GGA-PBEsol predicts that TaNbWZn in I4/mmm has a density of states within about 0.4 eV of the Fermi energy of 0.508 states/eV per atom, an arithmetic mean of the Voigt and Reuss shear moduli of 92.91 GPa, an E$_{VRH}$ of 242.1 GPa, a highest zone-center phonon frequency of the computed cell of 236.1 cm-1, a mixing energy relative to Nb$_{2}$WZn and Ta$_{2}$WZn in the P4/mmm structure of 0.367 meV/atom and a Poisson's ratio (Voigt–Reuss–Hill average) of 0.303. MACE-MPA-0 (machine-learned potential) predicts that LiTlZrF$_{6}$ in P312 (+1.5% (0001) biaxial strain) has a strain energy of 1.249 meV/atom and a mean in-plane stress (negative in compression) of 0.697 GPa. GGA-PBEsol gives LuInO$_{2}$F$_{2}$ in Pc a bulk modulus K of 135 GPa. HSE12s predicts that BaY$_{2}$O$_{4}$ in Cmcm has a volume of 16 Å³/atom. DD-RSH-CAM predicts that BSiAsN$_{4}$ in R3 has a computed band gap of 6.6 eV. GGA-PBEsol gives Ta$_{5}$Mo in Cmmm a bulk modulus K of 218 GPa. r2SCAN+D3(BJ)-ATM gives BeCd$_{2}$Se$_{3}$ in P3m1 (remark: without LO-TO splitting) a highest phonon wavenumber at q = 0 (without LO–TO splitting) of 552 cm-1. HSE gives ScCuOS in R$\bar{3}$m (remark: doubtful: it includes the strain energy of another functional's geometry) a ΔH$_{f}$ of -2.1 eV/atom. r²SCAN predicts that Ca$_{4}$PoTe$_{3}$ in Pm$\bar{3}$m has a computed band gap of 1.9 eV. HSE06+BSE predicts that CN in Pnnm (-4.5% (010) biaxial strain, out-of-plane dimension fixed) has a RI at 589 nm (incl. excitons) of 2.271. Experimentally, CN (Pbca) has a refractive index of 1.462 (film, at 670 nm, 100 K, two-laser interferometry). GGA-PBEsol predicts that ordered Cs$_{0.25}$K$_{0.25}$Rb$_{0.5}$AgTe in I4mm (remark: doubtful) has a mean electronic dielectric constant ε$_{∞}$ of 7.144 and a static refractive index n(0) averaged over directions of 2.673. HSE predicts that MgZrO$_{3}$ in R$\bar{3}$c has a computed minimum direct band gap of 5.743 eV. MACE-MPA-0 (machine-learned potential) gives Mg$_{2}$Pb$_{3}$S$_{5}$ in R$\bar{3}$m (uniaxial strain ∥ [1$\bar{1}$00]: +2%, transverse dimensions constant) a strain energy of 2.279 meV/atom and a stress along the uniaxial loading direction (positive for tension) of 1.535 GPa. GGA-PBEsol gives LiScRhSb in F-43m an electron band mass of 0.51 m_e. optB88-vdW predicts that Cs$_{2}$PdH$_{4}$ in P4$_{2}$/mnm (uniaxial strain ∥ [001]: +3.6%, transverse dimensions constant) has a computed band gap of 3.0 eV. OFR2 predicts that ScMoCr$_{4}$ in F$\bar{4}$3m has a volume of 13 Å³/atom. PET-OMAD-S (machine-learned potential) gives In$_{2}$PBi in I$\bar{4}$2d a volume of 31 Å³/atom. PET-OMat-S (machine-learned potential) gives NaScOsH$_{6}$ in F$\bar{4}$3m (8 GPa) a lowest zone-center optical phonon frequency (negative if imaginary) of 190.9 cm-1. GGA-PBEsol gives Al2Y in I4/mmm a density of states within about 0.2 eV of the Fermi energy of 0.690 states/eV per atom, an average band velocity magnitude at E$_{F}$ of 5.284 10⁵ m/s, an orientationally averaged unscreened plasma frequency of 6.071 eV, a free-carrier plasma energy in the ab plane of 6.913 eV, a (ρλ)_avg over directions of 10.34 10⁻¹⁶ Ω m² and an in-plane ρ$_{0}$ × λ (⊥ c) of 8.489 10⁻¹⁶ Ω m². PET-OMat-S (machine-learned potential) gives AlNbO$_{4}$ in F$\bar{4}$3m a bulk modulus K of 91 GPa. PET-OMAD-S (machine-learned potential) gives Sc2In2AlN5 in R3m (at 8 GPa) a volume of 11 Å³/atom. HISS predicts that ZrRuPdGa in F$\bar{4}$3m (remark: without LO-TO splitting) has a highest phonon wavenumber at q = 0 (without LO–TO splitting) of 213 cm-1. LDA predicts that ordered CuIn$_{0.5}$Ga$_{0.5}$Se$_{1.5}$S$_{0.5}$ in Cm (remark: doubtful: it includes the strain energy of another functional's geometry) has a mixing energy relative to Cu$_{2}$InGaS$_{4}$ and Cu$_{2}$InGaSe$_{4}$ in the I$\bar{4}$2m structure of 1.462 meV/atom. WC gives ScInSnAl in Pmmm (remark: doubtful: it includes the strain energy of another functional's geometry) a ΔH$_{f}$ of -0.4 eV/atom.